First-principles data

V6RhGa (space group Pm-3) by PET-OMat-S (machine-learned potential) → volume 14 Å³ per atom
Ga2Al2N2PAs (space group No. 8), (2+2) SL by DFT (r2SCAN) → volume 16 Å³ per atom
Co4Ag intermetallic (space group No. 166) by MACE-MPA-0 (machine-learned potential) → volume 12 Å³ per atom
sodium calcium antimonide NaCaSb (space group No. 216) by r²SCAN+D3(BJ) → volume 33 Å³ per atom
wurtzite MgSe by hybrid DFT (HSE06) → volume 26 Å³ per atom
RhAuCd2In2 intermetallic (space group No. 99), (3+3) SL by PET-MAD-S 1.6 (machine-learned potential) → volume 22 Å³ per atom
Sc4As2BiSb (space group No. 166), (2+2) SL by DFT (PBEsol) → volume 22 Å³ per atom
USTe (space group No. 129) by DFT (PBEsol) → volume 23 Å³ per atom
WFeCo4 intermetallic (space group No. 216) by PET-OMat-S (machine-learned potential) → volume 12 Å³ per atom
WAl5 intermetallic (space group No. 182) by DFT (PBEsol) → volume 15 Å³ per atom
MnFeCo intermetallic (space group No. 65), (1+1) SL by DFT (PBEsol) → volume 11 Å³ per atom
scandium selenide ScSe (space group No. 194) by DFT (r2SCAN) → volume 20 Å³ per atom [observed: ScSe (Fm-3m): volume = 20.09 Å³/atom (diffraction)]
In2Ag2SeSTe2 (space group No. 160), (2+2) SL by DFT (r2SCAN) → volume 30 Å³ per atom
Bi2Cd2SrBaH2 (space group No. 11), (2+2) SL by DFT (r2SCAN) → volume 25 Å³ per atom
Ta3W3Au2 intermetallic (space group No. 148), (2+2) SL by HISS → volume 17 Å³ per atom
Zn2STe (space group I-42d) by Stillinger-Weber (force field) → volume 24 Å³ per atom
AuIn2Sn2Sb (space group P2/c), 2 + 2 superlattice by r²SCAN+D3(BJ)-ATM → volume 27 Å³ per atom
sodium silver cadmium sulfide NaAgCdS2 (space group No. 156) by DFT (r2SCAN) → volume 22 Å³ per atom
PdAu intermetallic (space group No. 166), (4+4) SL by TPSS → volume 16 Å³ per atom
TaIr5 intermetallic (space group No. 12) by DFT (PBEsol) → volume 15 Å³ per atom
MgSr3Se2S2 (space group No. 99), (4+4) SL by DFT (PBEsol) → volume 26 Å³ per atom
RhAl2Cu2 intermetallic (space group No. 85), (2+2) SL by DFT (r2SCAN) → volume 13 Å³ per atom
vanadium antimonide VSb (space group No. 191) by DFT (PBEsol) → volume 19 Å³ per atom
SrNa2SeS (space group No. 156), (3+3) SL by DFT (r2SCAN) → volume 26 Å³ per atom